Computed values

hexagonal SrCaAs$_{2}$ (P-62m, #189) | HSE06 | ion-clamped dielectric constant 7.46 | real part of the refractive index 2.73 | birefringence magnitude 0.740 | optical reflectivity at photon energies below E$_{g}$ 0.215 | α$_{e}$ 18.4 Å³ per formula unit
monoclinic Li$_{2}$Cr$_{2}$O$_{7}$·2H$_{2}$O (C2/c, #15) | HSE06 | ion-clamped dielectric constant 2.82 | real part of the refractive index 1.68 | birefringence magnitude 0.054 | optical reflectivity at photon energies below E$_{g}$ 0.064 | α$_{e}$ 16.3 Å³ per formula unit
orthorhombic HgBeS$_{2}$ (Pna2$_{1}$, #33) | HSE06 | ion-clamped dielectric constant 6.18 | real part of the refractive index 2.49 | birefringence magnitude 0.102 | optical reflectivity at photon energies below E$_{g}$ 0.182 | α$_{e}$ 11.6 Å³ per formula unit
hexagonal LiAsF$_{6}$·3H$_{2}$O (P6$_{3}$mc, #186) | r2SCAN and r2SCAN+rVV10 | ion-clamped dielectric constant 2.01 | ε$_{ion}$ 3.89 | real part of the refractive index 1.42 | birefringence magnitude 0.024 | optical reflectivity at photon energies below E$_{g}$ 0.030 | α$_{e}$ 9.43 Å³ per formula unit
YBi2ScO6 (R3) | HSE06 | ion-clamped dielectric constant 4.86 | real part of the refractive index 2.20 | birefringence magnitude 0.043 | optical reflectivity at photon energies below E$_{g}$ 0.141 | α$_{e}$ 19.9 Å³ per formula unit
Rb2ThMo3O12 (C2/c) | HSE06 | ion-clamped dielectric constant 3.19 | real part of the refractive index 1.79 | birefringence magnitude 0.087 | optical reflectivity at photon energies below E$_{g}$ 0.080 | α$_{e}$ 30.0 Å³ per formula unit
CoFeF6 (P-1) | r2SCAN+U and HSE06 | ion-clamped dielectric constant 2.78 | ε$_{ion}$ 5.86 | real part of the refractive index 1.67 | birefringence magnitude 0.042 | optical reflectivity at photon energies below E$_{g}$ 0.063 | α$_{e}$ 8.80 Å³ per formula unit
monoclinic CaYF$_{5}$ (C2/c, #15) | HSE06 | ion-clamped dielectric constant 2.31 | real part of the refractive index 1.52 | birefringence magnitude 0.028 | optical reflectivity at photon energies below E$_{g}$ 0.042 | α$_{e}$ 6.41 Å³ per formula unit
TlCoF3 (Pm-3m) | HSE06 | ion-clamped dielectric constant 3.18 | real part of the refractive index 1.78 | birefringence magnitude 0.000 | optical reflectivity at photon energies below E$_{g}$ 0.079 | α$_{e}$ 7.11 Å³ per formula unit
cubic Dy$_{2}$V$_{2}$O$_{7}$ (Fd-3m, #227) | r2SCAN+U and HSE06 | ion-clamped dielectric constant 5.53 | ε$_{ion}$ 152 | real part of the refractive index 2.35 | birefringence magnitude 0.000 | optical reflectivity at photon energies below E$_{g}$ 0.163 | α$_{e}$ 17.9 Å³ per formula unit
GeO2 (I-4m2) | r²SCAN | ion-clamped dielectric constant 2.50 | ε$_{ion}$ 2.16 | real part of the refractive index 1.58 | birefringence magnitude 0.003 | optical reflectivity at photon energies below E$_{g}$ 0.051 | α$_{e}$ 4.08 Å³ per formula unit; vs observed: GeO2 (P42/mnm): electronic permittivity = 4.1 (in the basal plane); GeO2 (amorphous): refractive index = 1.571; GeO2 (hexagonal, P3121): size of the birefringence = 0.04
hexagonal K$_{5}$CuAs$_{2}$ (P6$_{3}$/mmc, #194) | r2SCAN and r2SCAN+rVV10 (remark: has imaginary modes) | ion-clamped dielectric constant 5.46 | ε$_{ion}$ 6.24 | real part of the refractive index 2.34 | birefringence magnitude 0.443 | optical reflectivity at photon energies below E$_{g}$ 0.160 | α$_{e}$ 37.2 Å³ per formula unit
monoclinic SrCa(O$_{2}$)$_{2}$ (C2/m, #12) | r²SCAN | ion-clamped dielectric constant 3.13 | ε$_{ion}$ 8.25 | real part of the refractive index 1.77 | birefringence magnitude 0.151 | optical reflectivity at photon energies below E$_{g}$ 0.077 | α$_{e}$ 8.15 Å³ per formula unit
cubic dipraseodymium trioxide (Ia-3, #206) | r²SCAN | ion-clamped dielectric constant 4.01 | ε$_{ion}$ 10.6 | real part of the refractive index 2.00 | birefringence magnitude 0.000 | optical reflectivity at photon energies below E$_{g}$ 0.111 | α$_{e}$ 10.7 Å³ per formula unit
2H-silver gallate | r²SCAN | ion-clamped dielectric constant 5.57 | ε$_{ion}$ 5.07 | real part of the refractive index 2.36 | birefringence magnitude 0.098 | optical reflectivity at photon energies below E$_{g}$ 0.164 | α$_{e}$ 6.90 Å³ per formula unit
B-Nb2O5 (C2/c) | HSE06 | ion-clamped dielectric constant 5.18 | real part of the refractive index 2.28 | birefringence magnitude 0.250 | optical reflectivity at photon energies below E$_{g}$ 0.152 | α$_{e}$ 11.7 Å³ per formula unit; vs observed: refractive index = 2.64 (B, at 632.8 nm)